DFT results

rigid-ion Morse (force field) run on Ca2MgO3 (space group P-3m1) finished: c44 = 86.53 GPa, ν_VRH = 0.290, polycrystalline P-wave velocity = 7.899 km s⁻¹, transverse elastic wave velocity in the polycrystal = 4.293 km s⁻¹, Debye temperature derived from elastic moduli = 618.8 K
SevenNet-0 (machine-learned potential) run on LaCuP (space group P63/mmc) finished: c44 = 20.70 GPa, ν_VRH = 0.371, polycrystalline P-wave velocity = 4.226 km s⁻¹, transverse elastic wave velocity in the polycrystal = 1.912 km s⁻¹, Debye temperature derived from elastic moduli = 235.2 K
rVV10 run on HfSn2S5Se (space group Cm), -1.5% uniaxial strain along [001] (remark: without LO-TO splitting) finished: maximum zone-center phonon frequency (no LO-TO splitting) = 310 cm⁻¹
r2SCAN run on TaVSiC3 (space group P3m1) finished: crystal density = 6.879 g/cm3, mean nearest-neighbour distance = 1.947 Å, a-axis lattice constant = 3.196 Å, c lattice constant = 8.080 Å, average distance from the V site to its 4 nearest neighbors = 1.954 Å
PBEsol run on BBrCd2ClKO3 (space group R3) finished: volume = 24.9 A^3/atom
OFR2 run on rock-salt magnesium selenide (space group Fm-3m), -4.5% strain applied along the [111] axis finished: volume = 19.5 A^3/atom
PBEsol run on hafnium tantalum titanium nitride (HfTa2Ti3N6) (space group P-6m2) finished: computed bandgap energy = 0.00 eV
PBE0 run on AgAsSe2 (space group R3m) finished: computed bandgap energy = 1.09 eV [measured: AgAsSe2 (rocksalt (B1), Fm-3m): band gap = 0.9 eV]
r2SCAN run on L12 Pt3Ti, +1% strain applied along the [111] axis finished: volume = 15.1 A^3/atom [measured: unstrained Pt3Ti (Pm-3m): volume = 14.80 Å³/atom (diffraction)]
PBEsol run on tantala (space group Cmmm), +2.4% biaxial (010) strain at constant perpendicular cell length (remark: without LO-TO splitting) finished: maximum zone-center phonon frequency (no LO-TO splitting) = 804 cm⁻¹
r2SCAN+D3(BJ)-ATM run on yttrium lutetium vanadium oxide (YLuV2O8) (space group I-4) finished: static relative permittivity = 15.6
r2SCAN+D3(BJ) run on Ba4STe3 (space group Pm-3m) (remark: without LO-TO splitting) finished: maximum zone-center phonon frequency (no LO-TO splitting) = 120 cm⁻¹
LDA run on Mo2AlRh intermetallic (space group I4/mmm) finished: enthalpy of formation = -0.34 eV atom⁻¹
optB88-vdW run on C2N2NiS2 (space group C2/m) finished: magnetic moment = 0.29 μB per atom
PET-OMat-S (machine-learned potential) run on Zn2GeSiP4 (space group I-42m) finished: frequency of the lowest Γ-point optical mode (negative values denote imaginary frequencies) = 113.7 cm⁻¹, lattice thermal conductivity (κ_xx + κ_yy + κ_zz)/3 at room temperature = 31.00 W/m-K, κ_lat ⊥ c at room temperature = 32.67 W/m-K, c-axis lattice thermal conductivity at room temperature = 27.65 W/m-K, directionally averaged lattice thermal conductivity at room temperature without isotope scattering = 32.95 W/m-K
HSE06 run on tantalum vanadium carbide (Ta2VC) (space group P63/mmc), with the lattice vectors of Ta2AlC finished: computed bandgap energy = 0.00 eV
rev-vdW-DF2 run on ScTi3Ag4 intermetallic (space group I4mm) (remark: doubtful: it includes the strain energy of another functional's geometry) finished: enthalpy of formation = -0.07 eV atom⁻¹
HSE06 run on Nb2Ta3 (space group C2/m), on the lattice of Nb2Mo3 (remark: without LO-TO splitting) finished: maximum zone-center phonon frequency (no LO-TO splitting) = 213 cm⁻¹
PET-OMat-S (machine-learned potential) run on TiMoCu6 intermetallic (space group P4/mmm) finished: enthalpy of formation = 0.19 eV atom⁻¹
HSE06 run on Y2CN2O2 (space group P63/mmc) finished: computed direct band gap = 5.195 eV
PBEsol run on cuprite (copper(I) oxide), (110) plane strained biaxially by +3% finished: energy relative to the unstrained structure = 2.622 meV atom⁻¹, direction-averaged in-plane stress σ_ip (positive for tension) = 1.317 GPa
HSE06 run on Cs5CuO2Te (space group P4/mmm), at 1.5 GPa finished: computed bandgap energy = 1.98 eV
Stillinger-Weber (force field) run on cadmium selenide (space group R3m) finished: volume = 27.7 A^3/atom [measured: CdSe (P63mc): volume = 28.05 Å³/atom (diffraction)]
PET-OMat-S (machine-learned potential) run on Mo4AlPt3 intermetallic (space group Amm2) finished: volume = 15.4 A^3/atom